DFT (PBEsol) predicts that Cs3RbLi2P2 (space group Pm) (-3% uniaxial strain along [100]) (remark: without LO-TO splitting) has an ω_max(Γ) of 506 cm⁻¹.
HSE06 hybrid DFT predicts that orthorhombic WCu3Al4 (space group #65) (remark: without LO-TO splitting) has an ω_max(Γ) of 337 cm⁻¹.
r2SCAN meta-GGA gives orthorhombic CoB (space group #62) (+4.5% [001]/[010] shear strain) (remark: without LO-TO splitting) an ω_max(Γ) of 752 cm⁻¹.
DFT (PBEsol) predicts that SrRhGa (space group P4/nmm) (-1.5% biaxial strain in the (001) plane) (remark: without LO-TO splitting) has an ω_max(Γ) of 243 cm⁻¹.
PET-OMAD-S (machine-learned potential) predicts that InAlSe2 (space group R3m) (remark: without LO-TO splitting) has an ω_max(Γ) of 340 cm⁻¹.
DFT (PBEsol) gives orthorhombic NbVAg8 (space group #65) (remark: without LO-TO splitting) an ω_max(Γ) of 206 cm⁻¹.
r2SCAN meta-GGA gives tetragonal ordered Sc0.2Al0.8N (space group #119) (remark: without LO-TO splitting) an ω_max(Γ) of 839 cm⁻¹.
MACE-MPA-0 (machine-learned potential) predicts that tetragonal CaIrCuSi2 (space group #119) (remark: without LO-TO splitting) has an ω_max(Γ) of 343 cm⁻¹.
r2SCAN meta-GGA predicts that tetragonal CuNi2Al3 (space group #123) (remark: without LO-TO splitting) has an ω_max(Γ) of 369 cm⁻¹.
r²SCAN+D3(BJ) predicts that monoclinic NS (space group #14) (under 6 GPa pressure) (remark: without LO-TO splitting) has an ω_max(Γ) of 979 cm⁻¹.
r2SCAN meta-GGA gives tetragonal Sr2AgO4 (space group #139) (remark: without LO-TO splitting) an ω_max(Γ) of 659 cm⁻¹.
r2SCAN meta-GGA predicts that trigonal ordered InP0.5As0.5 (space group #156) (remark: without LO-TO splitting) has an ω_max(Γ) of 329 cm⁻¹.
r2SCAN meta-GGA gives tetragonal Mn2Fe2Ni (space group #107) (remark: without LO-TO splitting) an ω_max(Γ) of 302 cm⁻¹.
DFT (PBEsol) predicts that Ta4Co3 (space group P6/mmm) (remark: without LO-TO splitting) has an ω_max(Γ) of 307 cm⁻¹.
PET-MAD-S 1.6 (machine-learned potential) predicts that MoTiSiGe3 (space group C2) (-1.5% biaxial strain in the (010) plane) (remark: without LO-TO splitting) has an ω_max(Γ) of 363 cm⁻¹.
DFT (PBEsol) predicts that orthorhombic GaAl2N3 (space group #21) (remark: without LO-TO splitting) has an ω_max(Γ) of 763 cm⁻¹.
PET-OMat-S (machine-learned potential) predicts that rhombohedral TlPbI3 (space group #148) (remark: without LO-TO splitting) has an ω_max(Γ) of 90 cm⁻¹.
PET-OMAD-S (machine-learned potential) gives cubic MgY3N (space group #221) ((001) plane strained biaxially by +3%, remaining dimensions unchanged) (remark: without LO-TO splitting) an ω_max(Γ) of 339 cm⁻¹.
In experiments on ScN (Fm-3m), the highest zone-centre phonon is 340.7 cm⁻¹ (film, spectroscopic ellipsometry). DFT (PBEsol) predicts that cubic ScN (under biaxial strain of -3% in the (110) plane) (remark: without LO-TO splitting) has an ω_max(Γ) of 406 cm⁻¹.
PET-OMAD-S (machine-learned potential) predicts that trigonal Ba2SrAs2 (space group #164) (remark: without LO-TO splitting) has an ω_max(Γ) of 144 cm⁻¹.
r2SCAN meta-GGA predicts that rhombohedral GaGeAs (space group #166) (remark: without LO-TO splitting) has an ω_max(Γ) of 296 cm⁻¹.
HSE06 hybrid DFT gives tetragonal LaPt2Ge2 (space group #139) (using the LaFe2Ge2 cell parameters) (remark: without LO-TO splitting) an ω_max(Γ) of 316 cm⁻¹.
DFT (PBEsol) predicts that tetragonal RhGa2 (space group #140) (remark: without LO-TO splitting) has an ω_max(Γ) of 283 cm⁻¹.
HSE12s predicts that PtPd2 (space group P-3m1) (+1% biaxial strain in the (0001) plane) (remark: without LO-TO splitting) has an ω_max(Γ) of 197 cm⁻¹.